Computed values

monoclinic wolframite-type CuWO4 [P2/c], (010) surface, 5.5 Å film by HSE06 (remark: not the ground state) -> theoretical bandgap energy 2.76 eV [measured: CuWO4 (phase not stated): band gap = 2.3 eV (approximate, n-type)]
Pt2Ag3 [#10], neutral Ag monovacancy (site 2 of 3), 30-atom cell, Pt-rich by PBEsol -> ΔE_f 1.28 eV
CaPd2Sb [#62] by PET-OMat-S (machine-learned potential) -> incompressibility 78 GPa
MgZn6S7 [#160], Cl atom occupying a S lattice site (site 7 of 7), 1 in 21 by PBEsol -> substitution energy 1.53 eV
VPt8, (110) film, about 12 Å thick, with Au for the outermost Pt by v2-sregTM -> work function φ 5.09 eV
Ga8AsSb7 [Amm2], neutral As interstitial, 32-atom cell by r2SCAN+D3(BJ)-ATM -> total magnetization of the cell 1 Bohr magnetons, maximum local spin moment 0.317 Bohr magnetons
PdZn5, (010) film, about 12 Å thick, with In for the outermost Zn by HSE06 -> theoretical bandgap energy 0.00 eV
cadmium fluoride (CdF2) [#136], (1 1 0) surface, 7.2 Å film by r2SCAN -> specific surface energy 0.49 J/m²
Hf6MoAl [#12], neutral antisite Hf on the Al sublattice, 32-atom cell, from the pure elements by r2SCAN+D3(BJ) (remark: doubtful: it includes the strain energy of another functional's geometry) -> ΔE_f 2.38 eV
shandite-type Pd3Pb2Se2, neutral native Pb interstitial, 28-atom cell, from the pure elements by MS-B86bl (remark: doubtful: it includes the strain energy of another functional's geometry) -> ΔE_f 2.00 eV
ErIr2Si2 [#139], Rh atom occupying an Ir lattice site, 25% Rh by HSE06 -> electronic DOS in a window of about ±0.4 eV centered on the Fermi energy 0.253 states/eV per atom, spin polarization ratio near the Fermi energy 1.51 %, total magnetization of the cell 6.007 Bohr magnetons, maximum local spin moment 3.010 Bohr magnetons
cobalt metagermanate (CoGeO3) [#15] by LDA+U -> maximum local spin moment 2.683 Bohr magnetons [measured: ordered moment = 2.86 μB (single crystal, for Co, 3 K, single-crystal neutron diffraction)]
Sc4S [#166], (10-11) surface, 11.7 Å film by PBEsol -> electronic DOS in a window of about ±0.2 eV centered on the Fermi energy 1.300 states/eV per atom
V3PtS7Te [#160] by SevenNet-0 (machine-learned potential) -> incompressibility 41 GPa
CsCl-type LaAg [#221], In atom occupying an Ag lattice site, 1 in 16 by AM05 -> electronic DOS in a window of about ±0.4 eV centered on the Fermi energy 1.121 states/eV per atom
TaNb2Mo3 [Cmm2], (100) surface, 9.6 Å film by r2SCAN+SOC -> electronic DOS in a window of about ±0.2 eV centered on the Fermi energy 1.016 states/eV per atom
CaCuAs [#109], (1 1 0) surface, 4.3 Å film by LDA (remark: doubtful: the gap is so narrow that the bands may be crossed or inverted) -> theoretical E_g (direct) 0.290 eV
Nb3N2 [#167], neutral Nb monovacancy, 40-atom cell, Nb-rich by PBEsol -> ΔE_f 2.38 eV
Ca2Pt3Sb [#166], neutral antisite Ca on the Sb sublattice, 24-atom cell by optB88-vdW -> electronic DOS in a window of about ±0.4 eV centered on the Fermi energy 0.498 states/eV per atom
Ti6Al2N [#164], neutral antisite Al on the Ti sublattice, 27-atom cell by r2SCAN -> mean outward displacement of first-shell atoms from the defect site -0.018 Å, maximum displacement of a host atom from its unrelaxed position 0.083 Å
Ba3Al2GeSi [#44], (1 0 0) surface, 10.7 Å film by r2SCAN -> specific surface energy 0.82 J/m²
V6Mo [#2] by r2SCAN-L -> electronic DOS in a window of about ±0.4 eV centered on the Fermi energy 1.424 states/eV per atom
AlSiP3 [#62], (1 0 0) surface, 5.9 Å film by PBEsol (remark: doubtful: the cells may differ in a second way, such as a distortion that only some of them made, so their differences needn't come from the stated change) -> specific surface energy 0.59 J/m²
Ga6PAs5 [#146] by r2SCANh -> theoretical largest gap near E_F 1.658 eV, theoretical E_gap (HOMO-LUMO) 1.658 eV
Co2PdNi [#187], (11-20) surface, 3.8 Å film by vdW-DF2 -> electronic DOS in a window of about ±0.2 eV centered on the Fermi energy 1.528 states/eV per atom, spin polarization ratio near the Fermi energy -76.98 %, maximum local spin moment 1.964 Bohr magnetons
Fe4AlSi3 [#123], neutral Fe monovacancy, 32-atom cell, from the pure elements by MACE-MPA-0 (machine-learned potential) -> ΔE_f 1.17 eV
Ba2IrPtGe [#129] by TM -> electronic DOS in a window of about ±0.4 eV centered on the Fermi energy 0.431 states/eV per atom
ZrPd2Cu [#139], (1 0 0) surface, 5.9 Å film by HSE06 -> electronic DOS in a window of about ±0.2 eV centered on the Fermi energy 0.837 states/eV per atom
MoPd6Zn [#123], neutral antisite Zn on the Mo sublattice, 32-atom cell, from the pure elements by r2SCAN+SOC -> ΔE_f -1.35 eV
Ag7Cu2 [#12], (1 0 0) surface, 4.3 Å film by HSE06 -> work function φ 4.33 eV
α-uranium(VI) oxide [#164] by TASK -> theoretical bandgap energy 2.22 eV [measured: UO3 (P-3m1): band gap = 2.26 eV (film, UV-vis spectroscopy)]
V2CrCo [#123] by PBEsol (remark: without LO-TO splitting) -> maximum zone-center phonon frequency (no LO-TO splitting) 336 cm^-1